Computed values

Calculations on Li3Zn2Be8B3O16 (P-4) with r2SCAN yield a volume of 7 Å³/atom.

With r2SCAN, we obtain for ScTi3V4W4B8C4 (Pmm2) a volume of 10 Å³/atom.

With r2SCAN, we obtain for CoNiSi₄ (R3̄m, rhombohedral) a volume of 13 Å³/atom.

Calculations on B₁₄C₃Mo₂Sc₅Ti₃ (P3m1, trigonal) with r2SCAN yield a volume of 10 Å³/atom.

Calculations on CrB-type BTa with r2SCAN yield a volume of 11 Å³/atom. Measurements on it find a volume of 11.21 Å³/atom (diffraction).

Calculations on O₄SiV₂ (Pmma, orthorhombic) with r2SCAN yield a volume of 10 Å³/atom.

With r2SCAN, we obtain for Hf₂OsZn (Fm3̄m, cubic) a volume of 18 Å³/atom.

Calculations on C₅Y₃ (P4/mmm, tetragonal) with r2SCAN yield a volume of 15 Å³/atom.

Calculations on SeTl (Fm3̄m, cubic) with r2SCAN+rVV10 yield a volume of 27 Å³/atom. When SeTl (I4/mcm) is measured, the volume is 28.02 Å³/atom (diffraction).

Calculations on InPt₅Te₂ (I4/mmm, tetragonal) with r2SCAN yield a volume of 21 Å³/atom.

With r2SCAN, we obtain for AlC₄Ti₂W₂Zr (P6₃/mmc, hexagonal) a volume of 12 Å³/atom.

With r2SCAN, we obtain for MgO₂V (Fd3̄m, cubic) a volume of 10 Å³/atom.

With r2SCAN, we obtain for NSc₆Zn₂ (Fm3̄m, cubic) a volume of 19 Å³/atom.

Calculations on Ta3P (I-4) with r2SCAN yield a volume of 16 Å³/atom. As measured, Ta3P (P42/n) has a volume of 16.15 Å³/atom (diffraction).

Calculations on Ca₂HN (Fd3̄m, cubic) with r2SCAN yield a volume of 16 Å³/atom. Experiment gives it a volume of 16.28 Å³/atom (293 K, diffraction).

With r2SCAN, we obtain for CsHf₃N₁₆ScZr₈ (P3̄m1, trigonal) a volume of 18 Å³/atom.

Calculations on Ru₄Si₂Y (P4₂/mnm, tetragonal) with r2SCAN yield a volume of 15 Å³/atom.

With r2SCAN+rVV10, we obtain for TeO3 (Cmcm) a volume of 13 Å³/atom. Experiment gives TeO3 (R-3c) a volume of 11.27 Å³/atom (diffraction).

Calculations on Ho2RuPt (Fm-3m) with r2SCAN yield a volume of 20 Å³/atom.

With r2SCAN, we obtain for Co₃PSi₅ (P3̄m1, trigonal) a volume of 12 Å³/atom.

Calculations on AlNiTi (Cmcm, orthorhombic) with r2SCAN yield a volume of 14 Å³/atom.

Calculations on Sc2B2O (Amm2) with r2SCAN yield a volume of 12 Å³/atom.

With r2SCAN, we obtain for C₂Ta₃ (Fddd, orthorhombic) a volume of 13 Å³/atom.

Calculations on B₂Fe₂Mn₃ (I4₁/amd, tetragonal) with r2SCAN yield a volume of 10 Å³/atom.